Calculated properties

r2SCAN meta-GGA run on RuSi2Zr2 (Immm, orthorhombic), +1% uniaxial strain along [001], other dimensions held (remark: without LO-TO splitting) finished: highest optical phonon frequency at Γ = 429 cm^-1
GGA-PBEsol run on Ga3AlN3As (P3m1), +3.6% shear strain between [1-100] and [11-20] finished: lowest zone-center optical phonon frequency (negative if imaginary) = 48.72 cm^-1
GGA-PBEsol run on As3Ga4In2P3 (P3m1, trigonal) finished: c44 = 34.35 GPa, Poisson's ratio (Voigt–Reuss–Hill average) = 0.263, Vickers hardness predicted by an empirical model = 5.849 GPa, longitudinal acoustic velocity (polycrystalline average) = 4.938 km/s, shear sound speed (polycrystalline) = 2.799 km/s, θ_D from elastic constants = 325.2 K
GAM run on BiCuSn (F-43m, cubic), at 4.5 GPa (remark: without LO-TO splitting) finished: highest optical phonon frequency at Γ = 134 cm^-1
r2SCAN meta-GGA run on AsB5N2P2 (R3m, rhombohedral) finished: ρ = 3.706 g cm⁻³, average nearest-neighbor distance = 1.761 angstrom, lattice parameter along the a axis = 3.026 angstrom, c-axis length = 37.12 angstrom, mean first-shell distance ⟨R⟩ for the B site = 1.824 angstrom
HISS run on IrRu2 (P-6m2, hexagonal) (remark: without LO-TO splitting) finished: highest optical phonon frequency at Γ = 272 cm^-1
BEEF-vdW run on ZrTiSe4 (P2/m) (remark: doubtful: it relaxed to a cell whose proportions differ from the given one's by over 8%) finished: near-Fermi-level density of states (DOS, window half-width ≈ 0.2 eV) = 0.160 states/eV per atom
DFT-LDA run on Ag3Se2Te4Tl3 (C2/m, monoclinic) finished: near-Fermi-level density of states (DOS, window half-width ≈ 0.4 eV) = 0.601 states/eV per atom
PET-OMAD-S (machine-learned potential) run on AlGaSe4Y6 (C2/m, monoclinic), +1% biaxial strain in the (001) plane (remark: without LO-TO splitting) finished: highest optical phonon frequency at Γ = 291 cm^-1
mBEEF run on AlC2Co4Fe2Ga (I4/mmm, tetragonal) finished: near-Fermi-level density of states (DOS, window half-width ≈ 0.4 eV) = 0.521 states/eV per atom, near-E_F spin polarization = -25.75 %, highest spin moment of any atom = 2.152 μB
r2SCAN meta-GGA run on Bi2CaO6Sr (R3, rhombohedral) finished: enthalpy of formation = -2.0 eV atom⁻¹
MACE-MPA-0 (machine-learned potential) run on CdHgMg2SSe3 (Amm2, orthorhombic) finished: bulk elastic modulus = 43 GPa
r2SCAN+D4 run on Au3K3P2 (R-3m, rhombohedral) finished: enthalpy of formation = -0.5 eV atom⁻¹
BLYP run on RbCl (rubidium chloride) (P6_3/mmc, hexagonal) finished: enthalpy of formation = -2.2 eV atom⁻¹; vs lab value: RbCl (Fm-3m): formation enthalpy = -430.5 kJ/mol (298 K)
SCAN run on Al3AsGaP2Sb (Pmm2, orthorhombic) finished: mean atomic volume = 23 Å3/atom
r2SCAN+D3(BJ)-ATM run on anti-Ruddlesden–Popper Bi2Ca4O finished: theoretical VBM–CBM gap = 1.2 eV
Stillinger-Weber (force field) run on Cd3HgS2Te2 (P3m1), -1% uniaxial strain along [0001] finished: E_strain = 0.677 meV/atom, uniaxial stress (tension positive) = -0.742 GPa
PET-OMat-S (machine-learned potential) run on AlPt2SbZr2 (I-42d, tetragonal), on the lattice of Zr2Ni2AlSb (remark: without LO-TO splitting) finished: highest optical phonon frequency at Γ = 365 cm^-1
GGA-PBEsol run on Be4MgS2Se3 (R3m, rhombohedral) finished: mean atomic volume = 17 Å3/atom
HSE06 hybrid DFT run on GaYZn (P6_3mc, hexagonal) finished: lowest zone-center optical phonon frequency (negative if imaginary) = 111.7 cm^-1
LDA+SOC run on Al2ZnZr (P4/mmm, tetragonal), at 1.5 GPa finished: theoretical VBM–CBM gap = 0.0 eV
DFT-LDA run on Ba2ZnWO6 (Fm-3m) finished: mean atomic volume = 13 Å3/atom; vs lab value: volume = 13.37 Å³/atom (diffraction)
r2SCAN meta-GGA run on Cu4MgTi (Cmmm, orthorhombic) finished: mean atomic volume = 13 Å3/atom
r2SCAN meta-GGA run on CsSScTe (R3m, rhombohedral) finished: theoretical min. direct gap = 1.719 eV